Calculated properties

Q: What does DFT (r2SCAN) give for the orthorhombic WMn2B4(010) surface [No. 71] (7.7 Å slab)?
A: The density of states N(E) averaged over approximately EF ± 0.2 eV is 0.357 states/eV per atom, the degree of spin polarisation around EF is -0.60 % and the maximum local spin moment is 3.089 Bohr magnetons.

Task: estimate the MACE-MPA-0 (machine-learned potential) result for Mg2Zn2S3Te [Amm2].
Answer: isotropic shear modulus μ (Hill approximation) 18.64 GPa, Hill-averaged Young's modulus 49.81 GPa, maximum phonon frequency at Γ (simulation cell) 348.7 cm^-1, mixing energy relative to Zn4S3Te and Mg4S3Te in the Amm2 structure 11.61 meV atom⁻¹, Poisson's ratio (Hill) 0.336 and longitudinal sound velocity vl (polycrystalline) 4.662 km/s

Task: estimate the hybrid DFT (HSE06) result for Sn_Bi (5-fold site) in beta-bismuth(I) iodide [No. 12] (1 in every 12 substituted).
Answer: computed largest spacing between adjacent energy levels near the Fermi level 0.462 eV, computed highest occupied to lowest unoccupied eigenvalue gap 0.126 eV, net magnetic moment of the simulation cell (spin only) 1 Bohr magnetons and maximum local spin moment 0.262 Bohr magnetons
Experimentally, undoped BiI (C2/m) has a band gap of 0.09 eV (ARPES).

Task: estimate the SevenNet-l3i5+D3(BJ) (machine-learned potential) result for rhombohedral ordered LiTa0.75Nb0.25O3 [No. 146].
Answer: incompressibility 122 GPa

Q: What does DFT (r2SCAN) give for the chalcopyrite cadmium tin diarsenide(110) surface (4.3 Å slab)?
A: The ⟨dNN⟩ is 2.559 Å, the film thickness (nucleus to nucleus) is 3.126 Å and the shortest interatomic distance is 2.539 Å.

Task: estimate the DFT (r2SCAN) result for monoclinic ordered Ga0.6Al0.2In0.2As0.2Sb0.8 [No. 8].
Answer: enthalpy of formation -0.27 eV atom⁻¹

Q: What does MACE-MPA-0 (machine-learned potential) give for La_Zr in tetragonal barium zirconium oxide [No. 140] (1 in every 6 substituted)?
A: The energy of substitution is 2.62 eV.

Task: estimate the SCAN result for Sn_Cr (site 1 of 2) in rhombohedral ordered Ge0.5Si0.5CrTe3 [No. 146] (1 in every 6 substituted) (remark: doubtful: the moment doesn't fit the electron count, so bands are partly filled on this k-mesh).
Answer: net magnetic moment of the simulation cell (spin only) 14.79 Bohr magnetons and maximum local spin moment 3.320 Bohr magnetons

Q: What does DFT (PBEsol) give for rhombohedral ordered Mg0.5Zn0.5Te [No. 160]?
A: The a-axis lattice constant is 4.409 Å, the lattice constant c is 21.80 Å, the density ρ is 4.680 g/cm³, the ⟨dNN⟩ is 2.669 Å and the mean bond length at the Te site for 4-fold coordination is 2.710 Å.

Q: What does WC give for orthorhombic ordered Hf0.25Ti0.75 [No. 44]?
A: The density of states N(E) averaged over approximately EF ± 0.4 eV is 1.182 states/eV per atom.

Q: What does PBE+D3(BJ) give for the rutile-type silicon(IV) oxide(110) surface (14.8 Å slab)?
A: The computed band gap Eg is 3.95 eV.
Measurements on bulk SiO2 (P42/mnm) find an optical gap of 8.75 eV (single crystal, 290 K, optical absorption threshold).

Task: estimate the DFT (PBE) result for the rhombohedral ordered CdS0.5Se0.5(11-20) surface [No. 160] (6.4 Å slab).
Answer: ⟨dNN⟩ 2.537 Å, film thickness (nucleus to nucleus) 4.722 Å and shortest interatomic distance 2.480 Å

Task: estimate the DFT (PBEsol) result for Lu_La in hexagonal LaPd2In [No. 194] (1 in every 8 substituted).
Answer: a-axis lattice constant 4.613 Å, lattice constant c 9.140 Å, average of the 8 shortest interatomic distances from the doping site 2.997 Å and atomic volume change ΔΩ/Ω0 -1.375 %

Q: What does HSE06+D3(BJ)-ATM give for P_N in cubic aluminium nitride [No. 216] (1 in every 27 substituted)?
A: The computed largest spacing between adjacent energy levels near the Fermi level is 3.334 eV and the computed highest occupied to lowest unoccupied eigenvalue gap is 3.334 eV.
When undoped AlN (zincblende, F-43m) is measured, the band gap is 5.34 eV.

Q: What does rev-vdW-DF2 give for a nanosheet of monoclinic ordered SnSe0.5Te0.5 [No. 12] (number of layers: 2)?
A: The ⟨dNN⟩ is 2.836 Å, the out-of-plane distance between the outermost atoms is 9.196 Å and the mean spacing of neighbouring layers is 6.056 Å.

Task: estimate the DFT (PBEsol) result for neutral N_i in trigonal zinc germanium dinitride [No. 156] (supercell size: 36 atoms) (remark: doubtful).
Answer: net magnetic moment of the simulation cell (spin only) 0.121 Bohr magnetons and maximum local spin moment 0.007 Bohr magnetons

Task: estimate the DFT (PBEsol) result for orthorhombic W2MoS3O6 [No. 65].
Answer: enthalpy of formation -1.20 eV atom⁻¹

Q: What does PET-OMat-S (machine-learned potential) give for rhombohedral K3Zn2HgSb3 [No. 155]?
A: The cell volume per atom is 34.1 A^3/atom.

Task: estimate the DFT (PBE) result for the beta1-trinickel silicide(111) surface (6.0 Å slab).
Answer: density of states N(E) averaged over approximately EF ± 0.2 eV 1.030 states/eV per atom

Task: estimate the optB88-vdW result for F_O in rutile germanium oxide (1 in every 16 substituted) (remark: doubtful: it includes the strain energy of another functional's geometry).
Answer: energy of substitution 0.20 eV

Q: What does DFT (PBE) give for a (001)-oriented surface of galena (lead sulphide) (12.0 Å slab)?
A: The γ_surf is 0.13 J m-2.

Q: What does DFT (PBEsol) give for the trigonal MgMnMo2N4(11-20) surface [No. 164] (5.7 Å slab)?
A: The γ_surf is 2.92 J m-2.

Q: What does DFT-LDA give for Cd_Al (site 1 of 2) in hexagonal Laves phase zirconium dialuminide (1 in every 24 substituted) (remark: doubtful: it includes the strain energy of another functional's geometry)?
A: The energy of substitution is 0.78 eV.

Task: estimate the rSCAN result for a nanosheet of tetradymite-type Sb2SeTe2 (number of layers: 2).
Answer: ionization potential (IP) 4.86 eV

Q: What does RPBE give for Hg_In (site 2 of 2) in orthorhombic Sc2In2AlGaN6 [No. 25] (1 in every 4 substituted) (remark: doubtful: the moment doesn't fit the electron count, so bands are partly filled on this k-mesh)?
A: The net magnetic moment of the simulation cell (spin only) is 0.563 Bohr magnetons and the maximum local spin moment is 0.066 Bohr magnetons.

Q: What does revTPSS give for hexagonal molybdenum monoarsenide [No. 194]?
A: The density of states N(E) averaged over approximately EF ± 0.4 eV is 0.492 states/eV per atom.

Q: What does DFT (PBE) give for neutral Ti_Sr in cubic strontium titanium oxide [No. 221] (supercell size: 35 atoms) (remark: doubtful: the moment doesn't fit the electron count, so bands are partly filled on this k-mesh)?
A: The net magnetic moment of the simulation cell (spin only) is 1.82 Bohr magnetons and the maximum local spin moment is 1.537 Bohr magnetons.

Task: estimate the DFT (r2SCAN) result for triclinic GaBAl10N12 [No. 1] (remark: doubtful: it includes the strain energy of another functional's geometry).
Answer: mixing energy relative to GaAl5N6 and BAl5N6 in the Cm structure 13.63 meV atom⁻¹

Task: estimate the DFT (PBEsol) result for monoclinic PbCdS2O6 [No. 6].
Answer: a-axis lattice constant 4.363 Å, cell parameter along the b axis 5.236 Å, lattice constant c 6.210 Å, density ρ 5.918 g/cm³, ⟨dNN⟩ 1.731 Å and lattice parameter β (conventional cell) 108.4 °

Task: estimate the DFT (PBE) result for the (100) surface of C54 TiSi2 [Fddd] (4.8 Å film).
Answer: density of states N(E) averaged over approximately EF ± 0.2 eV 0.631 states/eV per atom

Q: What does HSE06+D3(BJ) give for trigonal ordered CdS0.5Te0.5 [No. 156] (at a (0001) biaxial strain of +3%, indices referred to the ordered structure's axes)?
A: The computed largest spacing between adjacent energy levels near the Fermi level is 1.031 eV and the computed highest occupied to lowest unoccupied eigenvalue gap is 1.031 eV.

Task: estimate the DFT (r2SCAN) result for neutral In_Sb in cubic ordered InSb0.75P0.25 [No. 215] (32-atom simulation cell, with respect to the elemental phases) (remark: doubtful).
Answer: formation enthalpy 1.28 eV